compound & symmetry & system & measured & functional & remark & result \\
\hline
MoSe$_2$ & - & 2D sheet, two monolayers in the same orientation, selenium above selenium & - & PBE+D3(BJ) & - & electron affinity 3.9 eV \\
monoclinic AlInPBr & Pm, No. 6 & superlattice period 4 + 4 & - & DFT (PBEsol) & - & mean distance from In to its 4 nearest neighbours 2.734 Å; mean distance from Al to its 4 nearest neighbours 2.536 Å \\
hexagonal-diamond Ge & P63/mmc & - & Ge (Fd-3m): volume = 22.63 Å³/atom (298 K, diffraction) & Tersoff (force field) & - & volume 23 Å³ per atom \\
orthorhombic TaVNbCN$_2$ & Amm2, No. 38 & superlattice period 1 + 1 & - & rSCAN & - & theoretical band gap 0.0 eV \\
trigonal PdPtTe$_2$Se$_2$ & P3m1, No. 156 & superlattice period 1 + 1 & - & SevenNet-l3i5 (machine-learned potential) & doubtful: it relaxed to a cell whose proportions differ from the given one's by over 8% & formation energy -0.4 eV per atom \\
monoclinic AgCuIn$_2$Se$_2$S$_2$ & C2, No. 5 & superlattice period 1 + 1 & - & PET-OMat-S (machine-learned potential) & - & shear modulus (Hill average) 18.10 GPa; Young's modulus (Hill average) 48.76 GPa; highest zone-centre vibration of the computed cell 281.3 cm⁻¹; Poisson's ratio (Hill average) 0.347; longitudinal speed of sound in a polycrystal 3.875 km/s; transverse speed of sound in a polycrystal 1.877 km/s \\
HfZrW2C2 & P3m1 & 1 + 1 superlattice & - & DFT (PBE) & doubtful: it includes the strain energy of another functional's geometry & formation energy -0.4 eV per atom \\
monoclinic ordered Ge$_{0.5}$Sn$_{0.5}$O$_2$ & P2$_1$/m, No. 11 & - & - & HSE03 & - & theoretical band gap 2.9 eV \\